Computed values

## GaYN₂ in P-6m2
PET-OMat-S (machine-learned potential) results
remark: without LO-TO splitting
highest optical phonon frequency at Γ: 599 cm^-1

## SnCdO₂ in P4mm
PBE+D3(BJ) results
harmonic average of the effective mass of holes over crystal directions: 0.745 m₀

## MgZnW₂O₈ in P2
DFT-PBE results
V/N: 11.4 Å3/atom

## hexagonal titanium diboride, -3% biaxial strain in the (11-20) plane, other dimensions held
DFT-PBEsol results
electronic density of states near the Fermi level (within about 0.2 eV): 0.111 states/eV per atom
elastic strain energy: 35.06 meV per atom
direction-averaged in-plane stress σ_ip (positive for tension): -23.70 GPa

## Ca₂ZrSnO₆ in P4/mmm
DFT (LDA) results
electron effective mass: 0.37 m₀

## Hf₂Ti₂AlN₃ in P-3m1, at 4 GPa
DFT-PBEsol results
ΔV/V: -1.846 %

## Sn2WCrS8 in Pmm2
PET-OMat-S (machine-learned potential) results
minimum optical phonon frequency ω_min at the Γ point (imaginary modes negative): 34.55 cm^-1

## fcc Ir in Fm-3m
PET-OMat-S (machine-learned potential) results
Hill shear modulus: 214.3 GPa
VRH Young's modulus: 529.8 GPa
elastic stiffness coefficient c11: 558.3 GPa
elastic stiffness coefficient c12: 222.5 GPa
elastic stiffness coefficient c44: 252.3 GPa
Poisson's ratio ν_H in the Hill approximation: 0.236
expt.: shear modulus = 209 GPa (fcc), Young's modulus = 528 GPa, C11 = 599.47 GPa (single crystal, 298 K), C12 = 242 GPa (single crystal, 300 K), C44 = 270 GPa (0 K), Poisson's ratio = 0.26

## Si₃GeSn₂ in Imm2
DFT-PBE results
ΔE_f: 0.13 eV atom⁻¹

## monoclinic potassium chromium trifluoride
DFT-PBE results
minimum distance from F to its nearest neighbors: 1.987 Å
largest F–ligand distance in the first coordination shell: 2.032 Å

## LiBGeO₄ in I-4
DFT-r2SCAN results
remark: without LO-TO splitting
highest optical phonon frequency at Γ: 924 cm^-1

## CdI2-type palladium ditelluride
PBE+D3(BJ) results
minimum optical phonon frequency ω_min at the Γ point (imaginary modes negative): 74.06 cm^-1

## Sr2ZrSnO6 in P4/m, -0.5% biaxial strain in the (110) plane
PET-OMat-S (machine-learned potential) results
elastic strain energy: 0.724 meV per atom
direction-averaged in-plane stress σ_ip (positive for tension): -1.657 GPa

## In₂GaAlO₆ in P-6m2, at 4 GPa
WC results
theoretical smallest direct gap: 2.509 eV

## CuAu-ordered Ga2AsSb in P-4m2
RPBE results
V/N: 27.8 Å3/atom

## anatase HfO2 in I41/amd, +1% biaxial strain in the (001) plane
DFT-PBEsol results
remark: without LO-TO splitting
highest optical phonon frequency at Γ: 631 cm^-1
expt.: unstrained HfO2 (P21/c): highest zone-centre phonon = 773 cm⁻¹ (Raman scattering)

## Eu₂HgBi in Fm-3m
DFT-PBE results
remark: doubtful
electronic density of states near the Fermi level (within about 0.2 eV): 0.890 states/eV per atom
DOS spin polarization near E_F: 56.31 %

## RbKCa₂F₆ in Fm-3m
DFT-PBE results
remark: doubtful
harmonic average of the effective mass of holes over crystal directions: 3.796 m₀

## tetragonal perovskite lead titanium oxide, +2% biaxial strain in the (001) plane
DFT-r2SCAN results
elastic strain energy: 4.050 meV per atom
direction-averaged in-plane stress σ_ip (positive for tension): 2.461 GPa

## MoW₃S₂Se₆, 2D form, -3% biaxial strain in its plane
HSE06@PBE results
theoretical smallest direct gap: 2.009 eV

## In3P2As in Cm, -3% biaxial strain in the (001) plane, other dimensions held
DFT-PBE results
elastic strain energy: 22.75 meV per atom
direction-averaged in-plane stress σ_ip (positive for tension): -4.670 GPa

## Na₂PtO₂ in Immm, +2.4% biaxial strain in the (001) plane
DFT (LDA) results
remark: doubtful
harmonic average of the effective mass of holes over crystal directions: 2.328 m₀

## Ta₃Si₅ in Pmmm
optB86b-vdW results
electronic density of states near the Fermi level (within about 0.2 eV): 0.366 states/eV per atom

## GaB3N3P in P3m1
PBE+D3(BJ) results
volumetric mass density: 3.376 g/cm3
mean nearest-neighbor separation: 1.695 Å
a: 2.831 Å
unit-cell parameter c: 12.41 Å
average Ga-site bond length (3 nearest neighbors): 1.775 Å